Calculated properties

Crystal	Symmetry	Case	Method	Remark	Result	lab value
TaPtS2Se2	P-3m1	-	PBE+D3(BJ)	-	density of states within about 0.2 eV of the Fermi level 0.339 states/eV per atom	-
NbN	Fm-3m	-	DFT (PBE)	-	volume 10.8 Å³ per atom	volume 10.52 Å³/atom (diffraction)
CdSn3O4	Pmm2	-	r2SCAN+D3(BJ)	-	formation energy -1.29 eV per atom	-
CsCl-type iron monoaluminide	-	-	DFT (PBEsol)	-	elastic constant C12 145.8 GPa; elastic constant C44 154.9 GPa; largest spin moment on one atom 0.737 μB; Drude plasma energy (mean over directions) 5.862 eV; resistivity times mean free path, ρλ (mean over directions) 6.018 10⁻¹⁶ Ω m²; Poisson's ratio (Hill average) 0.256	ordered moment 0 μB (for Fe)
rhombohedral dichromium triselenide	-	-1.2% biaxial strain in the (0001) plane	SevenNet-l3i5 (machine-learned potential)	-	volume 20.3 Å³ per atom	unstrained Cr2Se3 (R-3): volume 19.49 Å³/atom (diffraction)
Au-Al-Sn compound Au2AlSn	P-6m2	-1.5% uniaxial strain along [0001]	PW91	-	density of states within about 0.2 eV of the Fermi level 0.295 states/eV per atom; mean Fermi velocity 10.48 10⁵ m/s; energy relative to the unstrained cell 1.758 meV/atom; uniaxial stress, positive in tension -1.783 GPa	-
PbSi4C5	R3m	-1% uniaxial strain along [0001]	DFT (PBE)	-	calculated band gap 0.00 eV	-
Na2SiMoO6	R-3	-	DFT (PBE)	doubtful: it includes the strain energy of another functional's geometry	formation energy -2.09 eV per atom	-
Co-Ni-Al compound CoNi6Al	P4/mmm	-	DFT (PBEsol)	-	density 8.530 g/cm³; mean distance to the nearest neighbour 2.447 Å; lattice constant a 3.489 Å; lattice constant c 7.004 Å; mean distance from the Co site to its 12 nearest neighbours 2.449 Å	-
WFePtNi	P4mm	-	LAK	-	density of states within about 0.2 eV of the Fermi level 0.672 states/eV per atom; mean Fermi velocity 3.924 10⁵ m/s; spin polarisation near the Fermi level -3.31 %; largest spin moment on one atom 3.284 μB	-
RuWO5 (ruthenium tungsten oxide)	I4mm	at 3 GPa	DFT (PBEsol)	-	change in volume -2.630 %	-
Sc2ReO5 (scandium rhenium oxide)	P4/n	-	MACE-MPA-0 (machine-learned potential)	doubtful: the cell is unstable against strain in DFT	shear modulus (Hill average) 33.37 GPa; Young's modulus (Hill average) 91.77 GPa; elastic constant C11 208.0 GPa; elastic constant C12 86.81 GPa; elastic constant C13 69.45 GPa; elastic constant C33 236.6 GPa	-